Computed values

When CrHfSb2 [P-3m1, No. 164] is calculated with rSCAN, the density of states within about 0.4 eV of the Fermi energy is 0.487 states/eV per atom and the largest single-site spin moment (m_max) is 3.278 μB.
When MgGeSSe [R3m, No. 160] is calculated with DFT-PBEsol, the average electron effective mass is 0.27 m_e.
Experimentally, Hg4SiS6 (Cc) has a density of 6.67 g/cm³ (monoclinic) and a = 12.302, b = 7.103, c = 12.279 Å (powder, on the paper's own axes). We ran DFT-PBEsol on Hg4SiS6 [Cc, No. 9] and found that its crystal density is 6.639 g/cm^3, its average nearest-neighbour interatomic distance is 2.346 angstrom, its lattice constant b is 7.127 angstrom, its β (conventional cell) is 110.1 degrees and its avg. NN distance at the Hg site (4 neighbors) is 2.582 angstrom.
When TaLi2SbO6 [R3, No. 146] is calculated with DFT (LDA), the volume is 10.2 Å^3/atom.
Measurements on NbN (phase not stated) find a formation enthalpy of -237.7 kJ/mol, or -1.232 eV/atom (298 K). We ran DFT-PBE on delta′-niobium mononitride and found that its formation energy from the elements is -1.01 eV per atom.
When ZrSi4C5 [P3m1, No. 156] is calculated with PET-MAD-S 1.6 (machine-learned potential) (remark: without LO-TO splitting), the highest-frequency Γ mode without LO–TO splitting is 895 1/cm.
We ran DFT-PBE on Ni2CoB3 [Amm2, No. 38] (+3% biaxial strain in the (001) plane) and found that its volume is 8.3 Å^3/atom.
When ordered GeSe0.5Te0.5 [R-3m, No. 166] (at 1 GPa) is calculated with PET-OMAD-S (machine-learned potential), the volume is 23.2 Å^3/atom.
Experimentally, FeB (Pnma) has a volume of 8.23 Å³/atom (300 K, diffraction). We ran DFT-PBEsol on beta-FeB [Pnma] and found that its volume is 7.8 Å^3/atom.
In experiments on Al0.25Ga0.75N (alloy, amorphous), the optical gap is 4.1 eV (film, from transmission cutoff near 300 nm, UV-visible transmission). When Ga3AlN4 [R-3m] is calculated with DFT-PBEsol, the calculated E_gap is 1.28 eV.
We ran PBE+D3(BJ) on SbVSe4 [P-6m2, No. 187] (no spin) and found that its density of states within about 0.4 eV of the Fermi energy is 0.694 states/eV per atom and its energy relative to the ferromagnetically initialized configuration is 77.60 meV per V atom.
We ran DFT-PBEsol on HfZr2TiO8 [C222] (+3% biaxial strain in the (001) plane) and found that its average electron effective mass is 0.92 m_e.